Computed values

Nb2S8SnV [Pmm2, #25] was studied in r²SCAN-L, where its density of states within about 0.4 eV of the Fermi level equals 0.354 states/eV per atom and its largest spin moment on one atom equals 1.243 μB.
Within LDA, CuSb2Te4 [P3m1, #156] is found to have a density of states within about 0.2 eV of the Fermi level of 0.468 states/eV per atom.
Within r²SCAN, BiGa2O8Sb [Immm, #71] is found to have a bulk modulus of 198 GPa.
When unstrained Ni2Ge (NiAs type, P63/mmc) is measured, a = 3.95, c = 5.04 Å (composition may deviate from nominal). dinickel germanide [P63/mmc, #194] (under uniaxial strain of -0.8% in the [11-20] direction) was studied in r²SCAN, where its lattice constant c equals 5.035 Å, its density equals 9.151 g/cm³, its mean distance to the nearest neighbour equals 2.368 Å, its shortest distance from Ge to its first shell of neighbours equals 2.293 Å, its longest distance from Ge to its first shell of neighbours equals 2.650 Å and its mean transverse strain equals 0.333 %.
Within r²SCAN+rVV10, Ge4TeF6 [R3] is found to have a mean electron mass of 0.75 electron masses.
O12OsY6 [R-3, #148] was studied in LAK, where its net moment equals 0.11 μB per atom.
Within PBEsol, Mg2Pb2SnSe5 [I4/mmm] (at 4 GPa) is found to have a volume of 23.6 Å³ per atom.
Au3Ni6PdSn2 [P-3m1, #164] was studied in SevenNet-l3i5 (machine-learned potential), where its volume equals 14.5 Å³ per atom.
In the lab, unstrained In3GaAs4 (alloy, F-43m) shows a band gap of 0.57 eV (13 K, photoluminescence). Within BEEF-vdW, famatinite-type In3GaAs4 [I-42m] (-1.5% uniaxial strain along [001]) is found to have a theoretical band gap of 0.00 eV.
B4PAsBiSb [Pm] was studied in HSE06, where its theoretical smallest direct gap equals 0.973 eV.
ordered In0.5Al0.5P0.5Sb0.5 [P21/m, #11] (-2% isotropic strain within the (001) plane) was studied in r²SCAN, where its volume equals 22.4 Å³ per atom.
Cu2GaTe4Zn [I-4, #82] was studied in r²SCAN, where its density of states within about 0.2 eV of the Fermi level equals 0.441 states/eV per atom.
CGaMo2 [P-6m2, #187] was studied in MACE-MPA-0 (machine-learned potential), where its energy of formation equals -0.10 eV per atom.
Within SevenNet-l3i5 (machine-learned potential), Ru3IrGa4 [R-3m] is found to have a bulk modulus of 204 GPa.
Within r²SCAN, Cd5FeZr6 [Immm, #71] (under 6 GPa) is found to have a density of states within about 0.4 eV of the Fermi level of 0.644 states/eV per atom.
Within PBEsol, LaInOSe2 [P4/nmm] is found to have an energy of formation of -1.84 eV per atom.
Within EAM (force field), Ag2CoCu2 [I4/mmm, #139] (-1% isotropic strain within the (001) plane) is found to have an energy relative to the unstrained cell of 0.658 meV/atom and a mean in-plane stress, positive in tension of -0.777 GPa.
FePd3Pt3 [Cm, #8] was studied in PBEsol, where its net moment equals 0.64 μB per atom.
Within PBEsol, Al2BaMn2 [I4/mmm, #139] is found to have a volume of 21.5 Å³ per atom.
Within N12-SX, Ca3F2Sn [Cmcm, #63] is found to have a theoretical smallest direct gap of 1.335 eV.
Au3C6LiNa2 [R32, #155] was studied in HSE06, where its theoretical smallest direct gap equals 2.973 eV and its median energy of the optical transitions equals 6.441 eV.
Within vdW-DF3-opt1, Ag3CuSe2 [Ibam, #72] (remark: doubtful: it includes the strain energy of another functional's geometry) is found to have an energy relative to the R32 structure of 2.37 meV/atom.
Within LDA, MoSi4C5 [R3m] (remark: doubtful: it includes the strain energy of another functional's geometry) is found to have an energy of formation of -0.04 eV per atom.
Within PBEsol, zinc aluminum telluride [P-42m, #111] is found to have a shear modulus (Hill average) of 21.76 GPa, a Young's modulus (Hill average) of 54.83 GPa, an elastic constant C11 of 56.33 GPa, an elastic constant C12 of 32.74 GPa and an elastic constant C13 of 27.02 GPa.